Computed values

Crystal  Space group  Theory  Remark  Result  lab value
H3C–Si(O)(O)–O–Si(O)(O)–OH dimers at +0.5% strain  -  VASP (PBE, half hole)  -  O 1s shift 1.46 eV; Si 2p shift of the right atom 4.07 eV  -
(13$\bar{1}$)-oriented SnCu$_2$O$_3$ surface  C2/m  DFT-r2SCAN  perhaps lowered by a distortion  surface energy 0.61 J/m2  -
Y$_4$Ba$_3$O$_9$  R3  DFT-r2SCAN  -  computed band gap 4.25 eV  band gap 5.59 eV (powder, diffuse reflectance)
TbErH4  P4/mmm  DFT-r2SCAN  -  formation energy -0.80 eV/atom  -
dirubidium molybdate (Rb$_2$MoO$_4$)  P2$_1$/c  DFT-r2SCAN  -  formation energy -2.27 eV/atom  Rb2MoO4 (C2/m): formation enthalpy -1493.7 kJ/mol
K2AgSbCl6  P21/c  DFT-HSE06  -  computed band gap 2.74 eV  -
Ta2Os  I4/mmm  DFT-r2SCAN  -  density 18.41 g/cm³; energy above competing phases 24 meV/atom; cohesive energy 8.36 eV/atom; states at Fermi level 0.58 per eV per atom  -
C impurity in Al$_{45}$In$_3$N$_{48}$ strained by +1%  -  HSE (32% exact exchange)  -  energy over the unstrained binaries 38 meV per cation  -